Simulation summary

Q: What does PET-MAD-S 1.6 (machine-learned potential) give for NaCaLaCl6 in P312, #149?
A: The minimum optical phonon frequency ω_min at the Γ point (imaginary modes negative) is 37.50 cm-1.

Measurements on CoFe (Pm-3m) find a volume of 11.66 Å³/atom (diffraction).
Q: What does MEAM (force field) give for CoFe in P-1?
A: The atomic volume is 11.4 Å^3/atom.

Q: What does DFT (PBEsol) give for Mn6GaSn in P-6m2, #187?
A: The net magnetization is 1.04 Bohr magnetons per atom.

Task: estimate the r2SCAN meta-GGA result for TaVN2 in Amm2, #38 ((001) in-plane biaxial strain of +1.6%).
Answer: atomic volume 10.0 Å^3/atom

Task: estimate the DFT (PBE) result for Mg5STe4 in R3m, #160.
Answer: electron effective mass m* 0.23 m0

Task: estimate the PET-OMat-S (machine-learned potential) result for Sn5Si3 in R3m, #160.
Answer: E_f 0.15 eV atom⁻¹

Q: What does revPBE give for TaTiMoP3 in P3m1?
A: The density of electronic states g(E) within roughly 0.2 eV on either side of the Fermi level is 0.387 states/eV per atom.

Task: estimate the DFT (PBE) result for ZrHf3N4 in R-3m, #166.
Answer: atomic volume 11.8 Å^3/atom

Q: What does DFT (PBE) give for GaAl2N3 in Pm, #6 (uniaxial [010] strain of +1%)?
A: The cell length a is 5.426 Å, the unit cell dimension b is 3.180 Å, the cell parameter along the c axis is 7.698 Å, the mass per unit volume is 4.143 g/cm3, the average distance from each atom to its closest neighbor is 1.914 Å and the minimum first-shell coordination distance d_min of N is 1.899 Å.

Task: estimate the HSE06@PBE result for GeSi2O6 in C2, #5 ((100) in-plane biaxial strain of -1.5%).
Answer: calculated smallest direct gap 6.480 eV

Task: estimate the rev-vdW-DF2 result for marcasite-type RuSb2 in Pnnm (+1% biaxial strain in the (001) plane) (remark: without LO-TO splitting).
Answer: highest-frequency Γ mode without LO–TO splitting 222 cm-1

Q: What does DFT (PBEsol) give for ScAlN2 in C2/m, #12 ((001) in-plane biaxial strain of +3%)?
A: The distance from scandium to the furthest atom in its first coordination sphere is 2.257 Å and the perpendicular strain ε⊥ along the (001) normal is -1.781 %.